Calculated properties

WC predicts that GaAl<sub>3</sub>N<sub>4</sub> [P-43m, no. 215] (+2% biaxial strain in the (001) plane, other dimensions held) has a theoretical direct band gap of 2.963 eV. Experimentally, Al0.75Ga0.25N (alloy, wurtzite, P63mc) has a band gap of 5.25 eV (film, 300 K, deep-UV photoluminescence).

LDA gives baddeleyite-type HfO<sub>2</sub> (-1% biaxial strain in the (010) plane) an electron effective mass m* of 1.16 m_e.

r2SCAN gives Si<sub>2</sub>ZrO<sub>6</sub> [Immm, no. 71] a crystal density of 4.237 g/cm³, a ⟨d<sub>NN</sub>⟩ of 1.737 Å, a unit-cell edge length a of 4.546 Å, a cell parameter along the b axis of 5.016 Å, a unit-cell parameter c of 8.366 Å and an average nearest-neighbor distance at the 8-coordinate Si site of 2.179 Å.

B3LYP gives PbSb<sub>2</sub>O<sub>6</sub> [R-3m, no. 166] (at 3 GPa) a theoretical energy gap of 3.9 eV. Measurements on PbSb2O6 (P-31m) at ambient pressure find a band gap of 3.54 eV (powder, UV-vis diffuse reflectance).

PBE gives NiAs-type MnSe (+0.5% uniaxial strain along [1-100]) a lowest zone-center optical phonon frequency (negative if imaginary) of 77.35 cm^-1.

revPBE gives a 2D sheet of CuO (+1.2% uniaxial strain in its plane, at right angles to a shortest lattice vector) a workfunction of 4.7 eV.

PBE0@PBE gives InGa<sub>3</sub>Al<sub>2</sub>P<sub>6</sub> [P-4m2, no. 115] a theoretical energy gap of 2.7 eV.

LDA predicts that WRu2 [P-3m1] has a lowest zone-center optical phonon frequency (negative if imaginary) of -101.2 cm^-1.

PBE+D3(BJ) predicts that Mo2VReS8 [P-6m2] (-1% isotropic strain within the (0001) plane) has an out-of-plane strain ε<sub>⊥</sub> for the (0001) orientation of 0.481 %.

PET-OMat-S (machine-learned potential) gives Co2PtNi2 [R3m] (-1.2% biaxial strain in the (0001) plane) a volume of 12 Å³/atom.

PBEsol predicts that TiPt<sub>3</sub>Si<sub>4</sub> [Pm, no. 6] (-2.25% biaxial strain in the (001) plane) has a strain energy per atom of 12.48 meV/atom and an average in-plane stress (tensile positive) of -6.032 GPa.

MACE-MPA-0+D3(BJ) (machine-learned potential) gives Cs2ZnS2O6 [R-3m] a volume of 17 Å³/atom.